r2SCAN+U gives Cu5V2O8 (P-4) a volume of 12 Å³ per atom.

DFT (r2SCAN) gives a CdZnGe2P4(103) slab (I-4) (remark: may be polar) a surface energy of 0.8 J/m².

r2SCAN+rVV10 gives sinoite (Si2ON2) a density of 2.83 g/cm³, an energy above competing phases of -17 meV/atom and a cohesive energy of 6.29 eV/atom. As measured, it has a density of 2.81 g/cm³ (orthorhombic, theoretical (full) density).

DFT (r2SCAN) predicts that GaAsO4 (Cmmm) (temperature: 300, grain: 20) has a lattice thermal conductivity in its best direction at 300 K by the Boltzmann equation in r2SCAN of 41.18 W/(m K), a mean lattice thermal conductivity with one isotope of each element at 300 K by the Boltzmann equation in r2SCAN of 31.21 W/(m K), a share of the heat-carrying phonons' scattering that is by four-phonon collisions at 300 K by the Boltzmann equation in r2SCAN of 8.2 %, a free path beyond which half of the heat is carried at 300 K by the Boltzmann equation in r2SCAN of 49.9 nm, a lattice thermal conductivity along a at 300 K by the Boltzmann equation in r2SCAN of 38.36 W/(m K) and a lattice thermal conductivity along b at 300 K by the Boltzmann equation in r2SCAN of 13.15 W/(m K).

DFT (r2SCAN) gives Sc4HfP5 (P63/mmc) a density of 4.59 g/cm³, an energy above competing phases of 53 meV/atom, a cohesive energy of 5.55 eV/atom and a states at Fermi level of 0.26 per eV per atom.

DFT (r2SCAN) predicts that Ba2AgSc2Ge2VO12 (I41/acd) has a density of 5.13 g/cm³, an energy above competing phases of 87 meV/atom and a cohesive energy of 5.73 eV/atom.

DFT (r2SCAN) predicts that Lu4Sc9Si2S11 (P-1) has a volume of 19 Å³ per atom.

G₀W₀@r2SCAN, with spin-orbit coupling where it matters, averaged at 300 K, over all directions gives HfGeSe3 (Pnma) a mean electron mass by G0W0 of 0.54 mₑ.

hybrid DFT (HSE06) predicts that orthorhombic GeS (Pnma) (carriers: electrons) has a least vertical distance from the electrons' band to the next, near its edge, in HSE06, up to 5 eV of 1.29 eV, a ratio of the heaviest to the lightest electron mass within the layers in HSE06 of 5.6 and an electron mass in the lightest direction within the layers in HSE06 of 0.13 mₑ.

DFT (r2SCAN) predicts that ZrTiO4 (P2/c) has a shear modulus of 87 GPa and a Young's modulus of 229 GPa. In the lab, ZrTiO4 (alloy, Pbcn) shows a Young's modulus of 161 GPa (impulse excitation on ceramics of several porosities).

DFT (r2SCAN) gives Nd2MgSnO6 (P21/c) (remark: 4f moments left out) a net moment of 0.0 μB per atom.

HSE06, on the structure from r2SCAN, of the electrons alone, at long wavelengths gives GdAgTi2O6 (Cmc21) a refractive index of 2.293 and a birefringence of 0.117.

r2SCAN+U gives NiVSi2O7 (P1) an energy of formation of -2.5 eV per atom.

DFT (r2SCAN) gives Ca2GaAlO5 (Ima2) a largest coupling of a longitudinal thickness vibration of 0.8 %, a largest longitudinal piezoelectric strain coefficient of 2.9 pC/N, a largest longitudinal piezoelectric stress coefficient of 0.48 C/m², a largest transverse coefficient e31,f of a clamped film of 0.82 C/m², a largest longitudinal piezoelectric voltage coefficient of 24.5 mV m/N and a largest harvesting figure e31,f²/ε of 4.1 GPa.

DFT (r2SCAN) gives YBi3Ge3Se9S3 (R3c) a net moment of 0.0 μB per atom.

DFT (r2SCAN) predicts that NiHf2S4 (Fd-3m) has a net moment of 0.0 μB per atom.

r2SCAN+rVV10 predicts that the (0001) surface of SiS2F12 (R-3m) has an ionization potential of 8.0 eV.

Boltzmann equation in PET-MAD, on a structure that the potential relaxed and DFT didn't gives TlAgSc2Te4 (Cmcm) (temperature: 300) a mean lattice thermal conductivity at 300 K by the Boltzmann equation in a learned potential of 0.69 W/(m K), a lattice thermal conductivity in its best direction at 300 K by the Boltzmann equation in a learned potential of 0.97 W/(m K), a lattice thermal conductivity in its worst direction at 300 K by the Boltzmann equation in a learned potential of 0.51 W/(m K), a ratio of the best direction's lattice thermal conductivity to the worst's at 300 K by the Boltzmann equation in a learned potential of 1.91, a mean lattice thermal conductivity with one isotope of each element at 300 K by the Boltzmann equation in a learned potential of 0.69 W/(m K) and a mean width of the phonons, as a share of their frequency, at 300 K by the Boltzmann equation in a learned potential of 4.61 %.

r2SCAN+U, Reuss's bound at 300 K predicts that Tm2Mo2O7 (P1) has a Reuss bulk modulus at 300 K by r2SCAN+U of 152.3 GPa.

hybrid DFT (HSE06) gives hexagonal La2O3 (P-3m1) a theoretical least direct gap of 5.40 eV, a density of 6.62 g/cm³ and an energy above competing phases of 19 meV/atom. Experimentally, it has a density of 6.58 g/cm³. Experimentally, La2O3 (C-form, Ia-3) has an optical gap of 5.6 eV (film, onset of strong absorption, UV absorption edge).

DFT (r2SCAN) predicts that PbSc3Te6 (R-3) has a theoretical band gap of 0.0 eV.

rev-vdW-DF2 predicts that Tl2(HF2)F (Immm) has a volume of 19 Å³ per atom.

revTPSS predicts that MgAg7 (Fm-3m) has a density of 9.61 g/cm³ and a states at Fermi level of 0.30 per eV per atom.

DFT-PBEsol predicts that Mg4FeRh5 (P4/mmm) has a mean spin polarisation of a current that phonons alone scatter of 18 %, a largest spin polarisation along any direction of a current that phonons alone scatter of 36 %, a size of the mean spin polarisation of a current that phonons alone scatter of 18 % and a phonon-limited resistivity at 300 K along the best direction of 5.55 μΩ cm.

DFT (r2SCAN) gives HfCuSn (P63mc) a theoretical band gap of 0.0 eV.

DFT (r2SCAN) gives a TaPt2(001) slab (Cmcm) a surface energy of 2.0 J/m².

DFT (r2SCAN) predicts that CoPN2 (Fdd2) has a bulk modulus of 223 GPa.

r2SCAN+rVV10 gives CaCuOI2 (C2/m) (no spin) an energy of formation of -1.2 eV per atom.

r2SCAN+rVV10 gives a Cs2Te2S(011) slab (P21) a surface energy of 0.2 J/m².

hybrid DFT (HSE06) gives Zn2GeSe4 (I-42m) a theoretical least direct gap of 2.53 eV.

r2SCAN+rVV10 predicts that Zn3SiP2Se2 (P-4m2) has a volume of 20 Å³ per atom.

strained cells' stresses (r2SCAN+rVV10) predicts that Sr3LuBi3 (R3c) has a longitudinal modulus, as AMSET was given it of 70 GPa.